DFT results

At the DFT (LDA) level, the Ti-Mn-Ir-Zn compound TiMnIrZn (space group No. 216) shows a magnetization M of 0.5 Bohr magnetons per atom. At the DFT-r2SCAN level, iron silicide (Fe3Si) (space group No. 194) shows a magnetization M of 1.8 Bohr magnetons per atom. Measurements on Fe3Si (D0_3, Fm-3m) find a saturation moment per atom of 1.15 μB (polycrystal, 300 K, MPMS magnetometry). According to DFT-r2SCAN, a film, in (110) orientation, of Sc-Co-Ga compound Sc2CoGa (around 9 angstroms thick, outermost gallium swapped out for ruthenium) has a magnetization M of 0.2 Bohr magnetons per atom. At the DFT-PBEsol level, a film, in (100) orientation, of rubidium nickel oxide (Rb3NiO2) (around 9 angstroms thick, outermost rubidium swapped out for potassium) (remark: doubtful) shows a magnetization M of 0.2 Bohr magnetons per atom. At the BLYP+SOC level, the Fe-Co-Pd compound Fe2CoPd3 (space group No. 123) shows a magnetization M of 1.4 Bohr magnetons per atom. According to DFT-PBEsol, Ni6ZnGe (space group P4/mmm) has a magnetization M of 0.2 Bohr magnetons per atom. At the DFT-r2SCAN level, the Fe-Co-Pd compound FeCo2Pd2 (space group No. 2) shows a magnetization M of 1.5 Bohr magnetons per atom. At the DFT-PBEsol level, lanthanum cerium copper oxide (LaCeCuO4) (space group No. 63) shows a magnetization M of 0.1 Bohr magnetons per atom. At the DFT-PBEsol level, the Fe-Co-Ni compound FeCo4Ni4 (space group No. 139) shows a magnetization M of 1.3 Bohr magnetons per atom. At the DFT-HSE06 level, the (110) surface of Ba2CaFeO6 (space group Fm-3m) (11.5 Å film) shows a magnetization M of 0.4 Bohr magnetons per atom. At the HSE12s level, the PbFCl-type HoSF(100) surface (3.7 Å thick) shows a magnetization M of 1.3 Bohr magnetons per atom. At the DFT-r2SCAN level, L10 PtFe shows a magnetization M of 1.8 Bohr magnetons per atom. As measured, it has a net moment of 1.7 μB/atom. At the DFT-PBEsol level, the (11-20) surface of Ni3CuAl3 (space group R3m) (4.0 Å film) shows a magnetization M of 0.2 Bohr magnetons per atom. According to DFT-PBEsol, SrV2MoO8 (space group C2/m) has a magnetization M of 0.2 Bohr magnetons per atom. At the DFT-r2SCAN level, the (100) surface of Ca2CuFeO3Se (space group P4/nmm) (9.5 Å film) shows a magnetization M of 0.6 Bohr magnetons per atom. According to DFT-HSE06, the (001) facet of hafnium iron germanide (HfFe4Ge6) (space group No. 121) (4.3 Å thick) has a magnetization M of 1.1 Bohr magnetons per atom. According to DFT-PBEsol, the (10-10) surface of Mn2Co3Ge (space group P-3m1) (10.4 Å film) has a magnetization M of 1.5 Bohr magnetons per atom. At the BLYP level, a film, in (001) orientation, of magnesium ruthenium oxide (MgRuO4) (roughly 10 angstroms thick, using the ordered phase's crystallographic axes, outermost oxygen atoms replaced by selenium) shows a magnetization M of 0.1 Bohr magnetons per atom. According to rev-vdW-DF2, NaLiMn3Te4 (space group Cm) has a magnetization M of 1.6 Bohr magnetons per atom. At the DFT-PBEsol level, the (110) surface of CoPtNi2Al2 (space group P4mm) (8.0 Å film) shows a magnetization M of 0.2 Bohr magnetons per atom. At the WC level, NiMnCu4Ge2S8 (space group No. 38) shows a magnetization M of 0.3 Bohr magnetons per atom. According to rMS-RPBEl, GdNdO2 (space group R-3m) has a magnetization M of 2.7 Bohr magnetons per atom. According to DFT-r2SCAN, the (001) facet of chromium phosphide (CrP4) (space group No. 15) (7.9 Å thick) (remark: doubtful) has a magnetization M of 0.3 Bohr magnetons per atom. According to DFT-PBEsol, nickel platinum iodide (Ni2PtI9) (space group No. 143) has a magnetization M of 0.1 Bohr magnetons per atom. At the optB86b-vdW+U level, a freestanding sheet of calcium manganese chloride (CaMnCl4) (space group No. 10) (2 layers thick) shows a magnetization M of 0.8 Bohr magnetons per atom. According to r2SCAN+D3(BJ), a sheet of GdTe3 (space group Cmcm) (1 layer) has a magnetization M of 1.7 Bohr magnetons per atom. At the DFT-r2SCAN level, Co2Ni3Pt5Cu6 (space group P1) shows a magnetization M of 0.4 Bohr magnetons per atom. At the DFT-r2SCAN level, the (10-10) facet of Ni-Cu compound NiCu (space group No. 194) (4.3 Å thick) shows a magnetization M of 0.3 Bohr magnetons per atom. According to BLYP, the Co-Ni-Al compound CoNi3Al3 (space group No. 44) has a magnetization M of 0.1 Bohr magnetons per atom. According to HISS, a (010) film of MnFe3Co (about 8 Å thick (on the ordered crystal's own axes), with Ni for the outermost Mn) has a magnetization M of 2.6 Bohr magnetons per atom. According to DFT-HSE06, FeCoNi3 (space group I4mm) has a magnetization M of 1.5 Bohr magnetons per atom. At the DFT-PBEsol level, a (010) film of CaPtGa2 (about 10 Å thick, with Eu for the outermost Ca) shows a magnetization M of 0.9 Bohr magnetons per atom.